Calculated properties

## GaI3O9 [P63]
DFT-PBEsol results
volume: 14.2 Å³/atom
lab value: volume 14.56 Å³/atom (290 K, diffraction)

## SmNiB2 [P41]
DFT-PBE results
volume: 14.2 Å³/atom

## ordered ScGa0.5Al0.5O3 [P-6m2], -1.6% uniaxial strain along [0001]
SevenNet-l3i5 (machine-learned potential) results
volume: 10.9 Å³/atom

## Cd5HgS5Se [P31m]
PBEsol+D3 results
volume: 24.8 Å³/atom

## Pb3CdS4 [Pmmm], -1% biaxial strain in the (001) plane
DFT-PBE results
volume: 25.1 Å³/atom

## ordered InTe0.25Se0.25S0.5 [R3m]
DFT (LDA) results
volume: 27.9 Å³/atom

## ordered Zr0.75Hf0.25O2 [P-4m2], -2% biaxial strain in the (001) plane
DFT-PBEsol results
volume: 10.7 Å³/atom

## W2Re2SeTe7 [P3m1]
rVV10 results
volume: 26.2 Å³/atom

## CsCl-type caesium auride
PBE+D3(BJ) results
volume: 38.0 Å³/atom
lab value: volume 38.60 Å³/atom (293 K, diffraction)

## YInGa4N6 [Cm], +3.6% biaxial strain in the (010) plane
GFN1-xTB (tight binding) results
volume: 13.2 Å³/atom

## rutile titanium(IV) oxide
DFT-PBE results
volume: 10.7 Å³/atom
lab value: volume 10.39 Å³/atom (diffraction)

## MoPt [P-6m2], -3% biaxial strain in the (0001) plane
WC results
volume: 14.5 Å³/atom

## TaNb2VO10 [Pm]
DFT-PBEsol results
volume: 13.4 Å³/atom

## zinc silicon nitride [R3m], at 10 GPa
DFT-PBEsol results
volume: 10.0 Å³/atom

## ordered MoS1.75Se0.25 [Pm]
PBE+D3(BJ) results
volume: 17.6 Å³/atom

## rock-salt rubidium chloride [Fm-3m]
DFT-r2SCAN results
volume: 36.1 Å³/atom
lab value: volume 35.60 Å³/atom (diffraction)